[DD-r2SCANH with spin-orbit coupling] orthorhombic Bi₃B₅O₁₂ in Pnma: DD-r²SCANH direct–fundamental gap difference Eg,dir − Eg = 0.07 eV
[HSE] orthorhombic ZnCa₂AsN in Fmmm: calculated density = 4.23 g/cm³, formation energy ΔEcp relative to the most competing phases = 62 meV/atom
[Meep, on r2SCAN with the gap of HSE06] trigonal Zn₇MgO₈ in P3m1: metalens zone efficiency at 532 nm = 25 %
[Boltzmann equation in r2SCAN, with Ge's mass set to 28.1] tetragonal SnMg₂GeN₄ in I4̄2m, temperature: 300, mass of: Ge, mass: 28.1: relative coherence contribution to the lattice thermal conductivity at 300 K (BTE, r2SCAN, one element's mass changed) = 0.27 %, four-phonon scattering fraction for heat-carrying modes at 300 K from the Boltzmann transport equation with r2SCAN and an altered atomic mass for one element = 1.8 %, phonon mean free path at 50% cumulative lattice thermal conductivity at 300 K (BTE, r2SCAN, one element's mass changed) = 242.8 nm, κph,a (300 K, r2SCAN BTE, modified mass for one atomic species) = 56.71 W/(m K), b-axis lattice thermal conductivity at 300 K (BTE, r2SCAN) with the atomic mass of one element changed = 56.71 W/(m K), κL along c at 300 K (r2SCAN BTE, mass of one atomic species changed) = 45.77 W/(m K)
[a model fitted to full electron-phonon transport (PBEsol, on bands fitted to HSE06's)] ZrCl2 in P63/mmc: highest direction-averaged electron power factor (PF), modelled by a fit to full matrix elements = 21 μW/(cm K²)
[r²SCAN] orthorhombic Zn₃Pd₁₃ in Amm2: bulk elastic modulus = 174 GPa
[Boltzmann equation in r2SCAN] cubic Y₂CaO₄ in Fd3̄m: Wigner coherence term as a fraction of the total lattice thermal conductivity at 300 K (r2SCAN, Boltzmann transport) = 2.72 %, κL,max/κL,min at 300 K (r2SCAN, BTE) = 1.00, lattice contribution to the thermal conductivity along the least conducting axis at 300 K, calculated by solving the BTE with the r²SCAN functional = 16.72 W/(m K), mean relative phonon linewidth at 300 K (BTE, r2SCAN) = 1.29 %, κl,avg at T = 300 K (r²SCAN) = 16.7 W/(m K)
[HSE] Ca4Sb2O9 in P-3c1: calculated smallest valence-to-conduction band separation at the same k-point = 5.03 eV, bandgap calculated with spin–orbit coupling (SOC) = 4.95 eV, calculated density = 4.46 g/cm³, formation energy ΔEcp relative to the most competing phases = 7 meV/atom
[Boltzmann equation in r2SCAN+rVV10] tetragonal ZnHgTe₂ in P4̄m2: Wigner coherence term as a fraction of the total lattice thermal conductivity at 300 K (r2SCAN, Boltzmann transport) = 4.73 %, κL,max/κL,min at 300 K (r2SCAN, BTE) = 1.60, lattice contribution to the thermal conductivity along the least conducting axis at 300 K, calculated by solving the BTE with the r²SCAN functional = 1.05 W/(m K), mean relative phonon linewidth at 300 K (BTE, r2SCAN) = 4.04 %, BTE-calculated mean phonon thermal conductivity κph at 300 K using the r²SCAN functional = 1.47 W/(m K)
[r2SCAN+rVV10] orthorhombic Zn₃LaAs₃ in Pnma: calculated density = 6.31 g/cm³, formation energy ΔEcp relative to the most competing phases = -48 meV/atom, cohesive energy (E_coh) = 3.35 eV atom⁻¹
[r²SCAN] hexagonal SnAl₂Au₂ in P6₃/mmc: calculated density = 9.46 g/cm³, formation energy ΔEcp relative to the most competing phases = 9 meV/atom, cohesive energy (E_coh) = 3.79 eV atom⁻¹, density of states at the Fermi energy = 0.25 per eV per atom
[r²SCAN] phoenicochroite (basic lead chromate), (1 1 0)-oriented surface, spin-restricted: ionization potential = 5.80 eV
[r²SCAN] RuSe2 in Pa-3: volume per atom = 17.7 Å³/atom; vs measured: volume 17.42 Å³/atom (diffraction)
[GGA-PBEsol] orthorhombic Al₉Rh₃Nd₂ in Cmcm: calculated density = 5.91 g/cm³, formation energy ΔEcp relative to the most competing phases = -82 meV/atom, density of states at the Fermi energy = 0.39 per eV per atom
[r2SCAN+rVV10] triclinic Bi₂Ca₂O₅ in P1̄: calculated density = 6.59 g/cm³, formation energy ΔEcp relative to the most competing phases = 9 meV/atom, cohesive energy (E_coh) = 4.86 eV atom⁻¹; vs measured: density 6.468 g/cm³ (from XRD lattice parameters)
[r²SCAN] tetragonal La₈Ge₅Te in I4̄: a* minus b* in the CIE L*a*b* colour space = 2.9